Computed values

r2SCAN+rVV10 gives NaCrGe2O6 [C2/c] (remark: the magnetic order is undecided) a largest atomic magnetic moment of 2.40 μ_B, a magnetization of 0.31 T and an energy advantage of parallel spin alignment over the best alternative arrangement of 0.0 meV per magnetic atom.
r2SCAN+U predicts that CsNi3F12 [P-3] (remark: the magnetic order is undecided) has a largest atomic magnetic moment of 2.20 μ_B, a magnetization of 0.15 T and an energy advantage of parallel spin alignment over the best alternative arrangement of 0.0 meV per magnetic atom.
GGA-PBE gives UPt2Si2 [P4/nmm] a largest atomic magnetic moment of 2.19 μ_B, a magnetization of 0.00 T, a magnitude of the spin polarisation of the Fermi-level density of states of 0.0 % and an energy advantage of parallel spin alignment over the best alternative arrangement of -54 meV per magnetic atom. Experimentally, it has an ordered moment of 1.67 μB (for U).
r2SCAN+rVV10 gives Cs2Cr3S4 [Cm] a largest atomic magnetic moment of 3.16 μ_B, a magnetization of 0.00 T and an energy advantage of parallel spin alignment over the best alternative arrangement of -191 meV per magnetic atom.
r2SCAN+U gives NaMnCrF6 [P321] (remark: the magnetic order is undecided) a largest atomic magnetic moment of 4.27 μ_B, a magnetization of 0.83 T and an energy advantage of parallel spin alignment over the best alternative arrangement of 0.0 meV per magnetic atom. When NaMnCrF6 (phase not stated) is measured, the saturation moment per atom is 0.67 μB (4.2 K).
r²SCAN gives La4Te3I [C2/m] a largest atomic magnetic moment of 0.22 μ_B, a magnetization of 0.00 T, a magnitude of the spin polarisation of the Fermi-level density of states of 0.0 % and an energy advantage of parallel spin alignment over the best alternative arrangement of -3 meV per magnetic atom.
r²SCAN predicts that VRhAs [P4/nmm] has a largest atomic magnetic moment of 1.52 μ_B, a magnetization of 0.00 T, a magnitude of the spin polarisation of the Fermi-level density of states of 0.0 % and an energy advantage of parallel spin alignment over the best alternative arrangement of -73 meV per magnetic atom.
r²SCAN gives KTi2F7 [I4/mmm] a largest atomic magnetic moment of 0.64 μ_B, a magnetization of 0.00 T and an energy advantage of parallel spin alignment over the best alternative arrangement of -22 meV per magnetic atom.
r2SCAN+U gives PbMnO3 [Fd-3m] a largest atomic magnetic moment of 2.62 μ_B, a magnetization of 0.52 T, a magnitude of the spin polarisation of the Fermi-level density of states of 87 % and an energy advantage of parallel spin alignment over the best alternative arrangement of 28 meV per magnetic atom.
r2SCAN+rVV10 predicts that Mn2CrTi2N5 [Cm] has a largest atomic magnetic moment of 3.44 μ_B, a magnetization of 0.00 T and an energy advantage of parallel spin alignment over the best alternative arrangement of -266 meV per magnetic atom.
HSE06 gives Fe8Si3O16 [Pm] a largest atomic magnetic moment of 3.94 μ_B, a magnetization of 1.10 T and an energy advantage of parallel spin alignment over the best alternative arrangement of -81 meV per magnetic atom.
r²SCAN predicts that EuRuRhP2 [I-4m2] has a largest atomic magnetic moment of 6.84 μ_B, a magnetization of 0.93 T, a magnitude of the spin polarisation of the Fermi-level density of states of 27 % and an energy advantage of parallel spin alignment over the best alternative arrangement of 3 meV per magnetic atom.
r2SCAN+U predicts that Sr2Co2O5 [C2] has a largest atomic magnetic moment of 2.71 μ_B, a magnetization of 0.00 T and an energy advantage of parallel spin alignment over the best alternative arrangement of -38 meV per magnetic atom. In the lab, SrCoO2.5 (Ima2) shows an ordered moment of 3.12 μB (for Co, give or take 0.13, the larger of two, on the octahedral site, at 10 K, by neutron diffraction, on a powder).
r²SCAN predicts that URhPdGaGe [P4/nmm] has a largest atomic magnetic moment of 2.53 μ_B, a magnetization of 0.00 T, a magnitude of the spin polarisation of the Fermi-level density of states of 0.0 % and an energy advantage of parallel spin alignment over the best alternative arrangement of -94 meV per magnetic atom.
GGA-PBE predicts that CrIrO4 [P-421m] has a largest atomic magnetic moment of 1.75 μ_B, a magnetization of 0.00 T, a magnitude of the spin polarisation of the Fermi-level density of states of 0.0 % and an energy advantage of parallel spin alignment over the best alternative arrangement of -20 meV per magnetic atom.
r²SCAN predicts that CaFe2S4 [P4/nbm] has a largest atomic magnetic moment of 3.35 μ_B and a magnetization of 0.00 T.
r²SCAN gives Ag3Rh4O8 [R-3m] a largest atomic magnetic moment of 0.15 μ_B, a magnetization of 0.00 T, a magnitude of the spin polarisation of the Fermi-level density of states of 0.0 % and an energy advantage of parallel spin alignment over the best alternative arrangement of -2 meV per magnetic atom.
r²SCAN predicts that Tl2Mn(SeO3)2 [R-3m] has a largest atomic magnetic moment of 4.26 μ_B, a magnetization of 0.00 T and an energy advantage of parallel spin alignment over the best alternative arrangement of -9 meV per magnetic atom.
r²SCAN gives BaPrNiO4 [Cmmm] (remark: 4f moments left out) a largest atomic magnetic moment of 1.39 μ_B, a magnetization of 0.00 T and an energy advantage of parallel spin alignment over the best alternative arrangement of -59 meV per magnetic atom.
GGA-PBE predicts that NaIr3O4 [Pm-3n] has a largest atomic magnetic moment of 0.23 μ_B, a magnetization of 0.16 T, a magnitude of the spin polarisation of the Fermi-level density of states of 38 % and an energy advantage of parallel spin alignment over the best alternative arrangement of 3.2 meV per magnetic atom.
r²SCAN predicts that BaLaCu4O8 [I-4] has a largest atomic magnetic moment of 0.17 μ_B, a magnetization of 0.07 T, a magnitude of the spin polarisation of the Fermi-level density of states of 100 % and an energy advantage of parallel spin alignment over the best alternative arrangement of 6 meV per magnetic atom.
HSE06 gives U3N4S [R-3m] a largest atomic magnetic moment of 1.19 μ_B, a magnetization of 0.39 T and an energy advantage of parallel spin alignment over the best alternative arrangement of 68 meV per magnetic atom.
r²SCAN predicts that NiIn2S4 [P-3m1] has a largest atomic magnetic moment of 1.46 μ_B, a magnetization of 0.00 T and an energy advantage of parallel spin alignment over the best alternative arrangement of -5.5 meV per magnetic atom.
r2SCAN+rVV10 predicts that KNiTe [P4/nmm] (remark: the magnetic order is undecided) has a largest atomic magnetic moment of 0.90 μ_B, a magnetization of 0.15 T and an energy advantage of parallel spin alignment over the best alternative arrangement of 2 meV per magnetic atom.
GGA-PBE predicts that MgVIr2 [Fm-3m] has a largest atomic magnetic moment of 0.79 μ_B, a magnetization of 0.19 T, a magnitude of the spin polarisation of the Fermi-level density of states of 88 % and an energy advantage of parallel spin alignment over the best alternative arrangement of 3.7 meV per magnetic atom.
r2SCAN+U predicts that Ca3Fe2O5 [Imm2] has a largest atomic magnetic moment of 3.32 μ_B, a magnetization of 0.00 T and an energy advantage of parallel spin alignment over the best alternative arrangement of -100.1 meV per magnetic atom.
r²SCAN gives NaGdHg2O4 [C2/c] a largest atomic magnetic moment of 6.84 μ_B, a magnetization of 0.00 T and an energy advantage of parallel spin alignment over the best alternative arrangement of -2 meV per magnetic atom.
r2SCAN+D4 predicts that NbSeBr [R3m] has a largest atomic magnetic moment of 0.45 μ_B, a magnetization of 0.08 T and an energy advantage of parallel spin alignment over the best alternative arrangement of 0.0 meV per magnetic atom.
r2SCAN+U gives Cu2NiF6 [P21/c] a largest atomic magnetic moment of 1.72 μ_B, a magnetization of 0.00 T and an energy advantage of parallel spin alignment over the best alternative arrangement of -22 meV per magnetic atom.
r2SCAN+rVV10 predicts that NaMn2AsTe [P4mm] has a largest atomic magnetic moment of 3.98 μ_B, a magnetization of 0.00 T and an energy advantage of parallel spin alignment over the best alternative arrangement of -438.9 meV per magnetic atom.
r²SCAN gives Ba2FeMoO6 [P63mc] a largest atomic magnetic moment of 3.58 μ_B, a magnetization of 0.34 T and an energy advantage of parallel spin alignment over the best alternative arrangement of 1 meV per magnetic atom. Experiment gives Ba2FeMoO6 (Fm-3m) an ordered moment of 4.1 μB (for Fe, give or take 0.1, at 10 K, by neutron diffraction, on a powder) and a saturation moment per atom of 0.372 μB (polycrystal, 10 K, SQUID magnetometry).
r²SCAN gives U2TiO6 [P2/c] (remark: the magnetic order is undecided) a largest atomic magnetic moment of 1.67 μ_B, a magnetization of 0.41 T and an energy advantage of parallel spin alignment over the best alternative arrangement of 1 meV per magnetic atom.